Q: What does HSE06 give for YGa3N4 [Pm-3m]?
A: The calculated energy gap is 0.29 eV.

As measured, unstrained CdCr2S4 (Fd-3m) has a saturation moment per atom of 0.8286 μB (single crystal, 4.5 K, SQUID magnetometry at 1 T).
Task: estimate the r²SCAN result for spinel CdCr2S4 [Fd-3m] (biaxially strained by -0.5% in the (001) plane).
Answer: net magnetization 0.86 μ_B/atom